Computed values

Zn2MgO3 in P3m1, trigonal, P = 8 GPa | DFT (PBEsol) (remark: doubtful) | ε(0): 8
quartz (SiO2) in P3221, trigonal, under biaxial strain of +2% in the (0001) plane | DFT (PBE) | ε(0): 5; vs observed: unstrained SiO2 (quartz, P3121): static permittivity = 4.5 (at 1.8 GHz)
SnZrSr2O6 in I4/m, tetragonal, ε_[001] = -0.8%, uniaxial | DFT (PBEsol) | ε(0): 26
MoWO4 in Cm, monoclinic, P = 1.5 GPa | PBE+D3(BJ) | ε(0): 11
MgS in P3m1, trigonal, under biaxial strain of +2% in the (0001) plane | r2SCAN meta-GGA | ε(0): 6; vs observed: unstrained MgS (rock salt, Fm-3m): static permittivity = 11
ZrPtGe in F-43m, at 6 GPa | DFT (PBEsol) | ε(0): 20
rutile MgF2 in P42/mnm, -3.6% biaxial strain in the (001) plane, other dimensions held | DFT (PBEsol) | ε(0): 5; vs observed: unstrained MgF2 (P42/mnm): static permittivity = 5.1 (ceramic, hot-pressed)
alpha-quartz GeO2 in P3221, +2% biaxial strain in the (0001) plane | DFT (PBEsol) | ε(0): 6; vs observed: unstrained GeO2 (P42/mnm): static permittivity = 14.5 (single crystal, in the basal plane, infrared reflectance)
ZrHfO4 in P-4m2, tetragonal, under biaxial strain of -1.2% in the (001) plane | DFT (PBEsol) | ε(0): 41; vs observed: Hf0.5Zr0.5O2 (alloy, Pca21): static permittivity = 36 (10 nm film, 1 kHz, zero bias, oxygen-rich (10 s ozone dose), ferroelectric, small-signal capacitance)
AlN in F-43m | r2SCAN meta-GGA | ε(0): 8; vs observed: AlN (F-43m): static permittivity = 8.07 (film, from the ellipsometric dielectric function)
GaCu2YO4 in P-3m1, trigonal | DFT (PBEsol) (remark: doubtful) | ε(0): 12
Si2N2O in Cmc21, orthorhombic, under biaxial strain of -1% in the (001) plane | DFT (PBEsol) | ε(0): 6; vs observed: Si2N2O (Cmc21): static permittivity = 6.1 (ceramic, sintered with lithium oxide additive)
2H-AlP, uniaxially strained by +3% along [11-20], zero transverse strain | DFT (PBEsol) | ε(0): 11; vs observed: unstrained AlP (zincblende, F-43m): static permittivity = 9.8
HfSiC2 in P63mc | DFT (PBEsol) (remark: doubtful) | ε(0): 17
TiSiC2 in P3m1, -2% biaxial strain in the (0001) plane | DFT (PBE) (remark: doubtful) | ε(0): 23
Cu2BrI in R3m, rhombohedral | DFT (PBEsol) (remark: doubtful) | ε(0): 9
WS2 in P63/mmc, hexagonal, under biaxial strain of +4.5% in the (0001) plane | PBE+D3(BJ) | ε(0): 12
TiSrO3 in Pm-3m, cubic, P = 20 GPa | DFT (PBEsol) (remark: doubtful) | ε(0): 102; vs observed: TiSrO3 (cubic, Pm-3m) at ambient pressure: static permittivity = 310
MgSiO3 in R3c, rhombohedral, ε_[0001] = +1.5%, uniaxial | DFT (PBE) | ε(0): 14; vs observed: unstrained MgSiO3 (phase not stated): static permittivity = 6 (ceramic, at 1 MHz)
Sn3HfO8 in Cmmm, orthorhombic, under biaxial strain of -1% in the (001) plane | DFT (PBE) | ε(0): 15
AlBN2 in P3m1, trigonal | DFT (PBE) | ε(0): 10
2H-ZnSe, under biaxial strain of +3% in the (0001) plane, other dimensions fixed | DFT (PBEsol) (remark: doubtful) | ε(0): 11; vs observed: unstrained ZnSe (zincblende, F-43m): static permittivity = 9.2
Na3Y3Se5S in Cm, at 2 GPa | r2SCAN meta-GGA | ε(0): 12
Tl3AsS3 in R3m, rhombohedral | DFT (PBEsol) (remark: doubtful) | ε(0): 26
Al2SeS in Pmn21, orthorhombic, ε_[001] = -1%, uniaxial | DFT (PBE) | ε(0): 9
CdInAlO4 in R3m, +1.5% biaxial strain in the (0001) plane | DFT (PBEsol) (remark: doubtful) | ε(0): 11
AlGa5P6 in P3m1, trigonal, under biaxial strain of -1% in the (0001) plane | DFT (PBE) | ε(0): 12
marcasite-type OsP2 in Pnnm, -2% uniaxial strain along [100] | DFT (PBEsol) (remark: doubtful) | ε(0): 30
In2Ge2O7 in Fd-3m, cubic, P = 2 GPa | DFT (PBEsol) | ε(0): 19
cubic CdF2 | PBE+D3(BJ) | ε(0): 9; vs observed: static permittivity = 8.49 (fluorite, 298 K)
β-NaFeO2-type MgSiN2 | DFT (PBEsol) | ε(0): 9; vs observed: static permittivity = 10 (powder)
CuPt-ordered AlInP2 in R3m, rhombohedral | DFT (PBEsol) | ε(0): 12